Computed values

| crystal | space group | case | lab value | theory | result |
|---|---|---|---|---|---|
| LaAgTiO4 | P4/nmm | - | - | G0W0 from r²SCAN (with r²SCAN's spin-orbit coupling added) | minimum vertical band gap from one-shot GW with spin-orbit coupling 3.36 eV; computed energy difference between the lowest direct and fundamental quasiparticle gaps (G₀W₀ including spin–orbit coupling) 0.28 eV |
| HfN (hafnium(III) nitride) | #194 | spin-paired calculation | HfN (Fm-3m): volume = 11.53 Å³/atom (diffraction) | r²SCAN | mean atomic volume 12 Å3/atom |
| TiMnPt2 | #123 | - | - | r²SCAN | G 96 GPa; elastic modulus 245 GPa |
| As4Te3S3 | #8 | - | - | r²SCAN+rVV10 | magnetic moment 0.0 Bohr magnetons per atom |